Formula, Space group, Case, Theory, Remark, Result, experiment
indium gold tin antimonide In₅Au₂SnSb, Imm2, -, PET-OMat-S (machine-learned potential), doubtful: it relaxed to a cell whose proportions differ from the given one's by over 8%, volume 28 Å³/atom, -
TeAsI, P3m1, -, RPA@r²SCAN, -, formation energy -0.2 eV/atom, -
CuAlF6, P3, -, r²SCAN, doubtful, energy relative to the R-3 order 33.51 meV/atom, -
AuScBrI3, P1, -, r²SCAN+rVV10, -, lattice constant a 5.887 Å; lattice constant b 6.470 Å; lattice constant c 7.353 Å; density 5.070 g/cm³; mean distance to the nearest neighbour 2.552 Å, -
Sr₂GeO₂Te₂, C2/m, at 1.5 GPa, r²SCAN, -, electron effective mass 1.47 m_e, -
intermetallic V₃Pd₇, C2/m, spins ferromagnetic, DFT-LDA, doubtful: it includes the strain energy of another functional's geometry, formation energy -0.2 eV/atom, -
Ag₅Se₂Cl, C2/m, "+2.4% biaxial strain in the (001) plane, other dimensions held", GGA-PBEsol, doubtful: it relaxed to a cell whose proportions differ from the given one's by over 8%, electron effective mass 0.21 m_e, -
cubic NaNbO₃, -, -, r²SCAN, -, volume 12 Å³/atom, volume = 12.24 Å³/atom (diffraction)
Mn2FeGa, P4/mmm, -, MACE-MPA-0 (machine-learned potential), -, volume 13 Å³/atom, -
Cl, I-43m, -, GLLB-SC, -, computed smallest direct gap 4.324 eV, -
ordered GaTe₀.₅S₀.₅, P4/mmm, at 1 GPa, PET-OMAD-S (machine-learned potential), -, volume 21 Å³/atom, -
Li2CaZrAs4, P4mm, "+1.5% biaxial strain in the (110) plane, other dimensions held", optB88-vdW, -, "density of states within about 0.2 eV of the Fermi level 0.347 states/eV per atom; energy relative to the unstrained cell 3.724 meV/atom; mean in-plane stress, positive in tension 1.909 GPa", -
cobalt zinc silicide Co₄ZnSi₃, R3, -0.8% biaxial strain in the (0001) plane, r²SCAN, -, volume 11 Å³/atom, -
C₆H₂Br₄, P2₁/c, on the lattice of C6H2Cl4, r²SCAN+D3(BJ), -, computed band gap 3.4 eV, -
SrCaPt4Sb4, P4mm, +3% biaxial strain in the (001) plane, OFR2, doubtful, density of states within about 0.2 eV of the Fermi level 0.521 states/eV per atom; energy relative to the unstrained cell 10.04 meV/atom, -
intermetallic Nb₂Mo₃, R3̄m, -, r²SCAN+SOC, doubtful: it includes the strain energy of another functional's geometry, formation energy -0.1 eV/atom, -